{"formula": "MoWS3Te", "sg": "P3m1", "case": "[1-100]–[0001] shear strain: +2.25%", "xc": "PBE+D3(BJ)", "remark": "doubtful", "m_e* [m_0]": 0.56}
{"formula": "kalsilite (AlKSiO4)", "sg": "P63", "case": "(0001) plane strained biaxially by +2%", "xc": "PET-OMat-S (machine-learned potential)", "elastic strain energy [meV per atom]": 4.299, "⟨σ_∥⟩ (tension positive) [GPa]": 2.224}
{"formula": "titanium zirconium telluride (TiZrTe4)", "sg": "P2/m", "case": "at p = 4 GPa", "xc": "DFT-LDA", "average DOS within approximately ±0.2 eV of the Fermi level [states/eV per atom]": 0.387}
{"formula": "K2La2SiC3O12", "sg": "Pm", "case": "+0.75% biaxial strain in the (001) plane", "xc": "PET-OMat-S (machine-learned potential)", "cell volume per atom [Å^3/atom]": 14.8}
{"formula": "tantalum titanium carbide (TaTi4C5)", "sg": "I4/mmm", "case": "(100) plane strained biaxially by +0.8%", "xc": "PET-MAD-S 1.6 (machine-learned potential)", "cell volume per atom [Å^3/atom]": 10.5}
{"formula": "strontium hafnium tantalum oxide (SrHfTa2O8)", "sg": "Cm", "case": "(001) plane strained biaxially by +1.5%", "xc": "GGA-PBEsol", "maximum first-shell O–neighbour separation r_max [Å]": 2.144, "strain perpendicular to the (001) plane [%]": 0.126}
{"formula": "copper rhenium oxide (CuReO4)", "sg": "Fd-3m", "xc": "PBEsol+U", "remark": "doubtful", "hole effective mass (harmonic mean over directions) [m_0]": 4.141}
{"formula": "Ge2SiN4", "sg": "P21/m", "case": "(001) plane strained biaxially by +3%", "xc": "DFT-LDA", "unit-cell parameter a [Å]": 8.069, "unit-cell edge length b [Å]": 3.095, "c [Å]": 7.784, "crystal density [g/cm3]": 4.566, "average nearest-neighbor distance [Å]": 1.784, "minimum first-shell distance around N [Å]": 1.725}
{"formula": "SnZnPAs", "sg": "Pmm2", "case": "uniaxial strain ε = -0.5% along [010]", "xc": "GGA-PBEsol", "calculated energy gap [eV]": 0.00}
{"formula": "cesium copper oxide (Cs3CuO)", "sg": "P63/mmc", "case": "uniaxial strain ε = +0.5% along [1-100]", "xc": "GGA-PBEsol", "unit-cell parameter a [Å]": 7.806, "c [Å]": 6.981, "crystal density [g/cm3]": 4.329, "average nearest-neighbor distance [Å]": 2.987, "minimum first-shell distance around Cu [Å]": 3.882, "maximum first-shell Cu–neighbour separation r_max [Å]": 4.217}
{"formula": "Pb2BiTaO6", "sg": "Amm2", "case": "+2.4% biaxial strain in the (001) plane, other dimensions held", "xc": "SevenNet-0 (machine-learned potential)", "elastic strain energy [meV per atom]": 9.600, "⟨σ_∥⟩ (tension positive) [GPa]": 3.471}
{"formula": "Pt-Ni compound PtNi3", "sg": "C2/m", "case": "uniaxial strain ε = +0.5% along [001]", "xc": "GGA-PBE", "average DOS within approximately ±0.2 eV of the Fermi level [states/eV per atom]": 1.574, "spin polarization near the Fermi level [%]": -72.88, "largest atomic spin magnetic moment [μB]": 0.741, "elastic strain energy [meV per atom]": 0.230, "uniaxial stress σ (positive in tension) [GPa]": 1.195}
{"formula": "Ni2Co2GeSi3", "sg": "Pm", "xc": "MACE-MPA-0 (machine-learned potential)", "G_H [GPa]": 80.84, "modulus of elasticity (Hill average) [GPa]": 210.0, "Poisson's ratio ν_H in the Hill approximation": 0.299, "v_L (polycrystal) [km/s]": 6.511, "isotropic aggregate V_S [km/s]": 3.487, "Debye temperature Θ_D from the average sound velocity [K]": 503.1}
{"formula": "tantalum titanium carbide (Ta4Ti3C7)", "sg": "Cm", "case": "(001) plane strained biaxially by -3%", "xc": "GGA-PBEsol", "remark": "doubtful", "elastic strain energy [meV per atom]": 42.87}
{"formula": "rubidium palladium cobalt fluoride (RbPdCoF5)", "sg": "Imma", "xc": "PBE+U", "largest atomic spin magnetic moment [μB]": 2.770}
{"formula": "BaTiO3", "sg": "Amm2", "xc": "GGA-PBE", "crystal density [g/cm3]": 5.715, "average nearest-neighbor distance [Å]": 2.069, "unit-cell parameter a [Å]": 3.982, "unit-cell edge length b [Å]": 5.808, "c [Å]": 5.860, "shortest distance between titanium and a neighbouring atom [Å]": 1.849, "experiment": "a = 3.99, b = 5.669, c = 5.682 Å (diffraction, on the paper's own axes); BaTiO3 (phase II): density 6.02 g/cm³ (calculated density, as from X-ray cell)"}
{"formula": "RuNiCu2", "sg": "Cm", "xc": "GGA-PBE", "ΔE_f [eV per atom]": 0.19}
{"formula": "vacancy-ordered double perovskite Rb2TeCl6", "case": "(001) plane strained biaxially by -3.6%", "xc": "AM05", "m_e* [m_0]": 0.59}
{"formula": "V2Ta2Se3STe4", "case": "ultrathin sheet, using the Ta2Nb2Se3STe4 cell parameters", "xc": "GGA-PBE", "workfunction [eV]": 5.07}
{"formula": "Mn6RuPtC2", "sg": "P4/mmm", "xc": "GGA-PBE", "remark": "doubtful", "total magnetic moment per atom [μ_B/atom]": 0.86}
{"formula": "epsilon-FeSi", "xc": "DFT-LDA", "cell volume per atom [Å^3/atom]": 10.5}
{"formula": "YScAl2N4", "sg": "C2/m", "xc": "PET-OMAD-S (machine-learned potential)", "remark": "without LO-TO splitting", "highest phonon wavenumber at q = 0 (without LO–TO splitting) [cm-1]": 667}
{"formula": "chromium manganese silicide (Cr3MnSi4)", "sg": "R3", "case": "(0001) plane strained biaxially by +1.6%, remaining dimensions unchanged", "xc": "DFT-LDA", "remark": "doubtful", "total magnetic moment per atom [μ_B/atom]": 0.15}
{"formula": "Sr2TeO5", "sg": "C2/c", "xc": "HSE06@PBE", "calculated smallest direct gap [eV]": 4.346}